First-principles data

| Formula | Symmetry | Case | Method | Remark | Formation energy from the elements [eV/atom] | measured |
|---|---|---|---|---|---|---|
| Nb₅Se₂S₂ | C2/m, no. 12 | - | DFT-PBEsol | - | -0.91 | - |
| Ga4AlN3P2 | R3m | - | DFT (LDA) | doubtful: it includes the strain energy of another functional's geometry | -0.57 | - |
| ScNi₆C₂S₂ | Pm, no. 6 | - | DFT (LDA) | - | -0.27 | - |
| zinc-blende BP | F-43m | - | PET-MAD-S 1.6 (machine-learned potential) | - | -0.50 | formation enthalpy = -27.6 kcal/mol (cubic, 298 K) |
| 1T'-MoTe₂ | - | - | DFT (LDA) | doubtful: it includes the strain energy of another functional's geometry | -0.27 | formation enthalpy = -84 kJ/mol (powder, 298.15 K, quoted from O'Hare and Hope) |
| lutetium vanadium sulfide LuVS₆ | Pm, no. 6 | freestanding sheet, layer number N = 1 | vdW-DF-cx | doubtful: it includes the strain energy of another functional's geometry | -0.98 | - |
| Li₄Sc₂TaNbS₈ | C2/m, no. 12 | - | DFT-PBE | - | -1.42 | - |
| Ge₂BiSbTe₅ | Cm, no. 8 | - | AM05 | doubtful: it includes the strain energy of another functional's geometry | -0.07 | - |
| Cs₃BiAs₂F₁₈ | P-3, no. 147 | - | DFT-r2SCAN | - | -2.58 | - |
| LiCu₂Sn intermetallic | P6₃/mmc, no. 194 | - | DFT (LDA) | - | -0.23 | - |
| Ca6SiGeN2 | Fm-3m | - | PET-OMat-S (machine-learned potential) | - | -0.70 | - |
| CuBi intermetallic | P6₃/mmc, no. 194 | - | PET-OMAD-S (machine-learned potential) | - | 0.09 | - |
| indium gallium selenide In₃GaSe₄ | P3m1, no. 156 | - | r2SCAN+D3(BJ) | - | -0.65 | - |
| magnesium mercury sulfide MgHg₃S₄ | P3m1, no. 156 | - | MACE-MPA-0 (machine-learned potential) | - | -0.45 | - |
| ruthenium iridium oxide RuIr₃O₈ | Cmmm, no. 65 | - | SevenNet-l3i5 (machine-learned potential) | - | -0.84 | - |
| HfZrS₂TeSe | - | freestanding sheet | PET-MAD-S 1.6 (machine-learned potential) | - | -1.54 | - |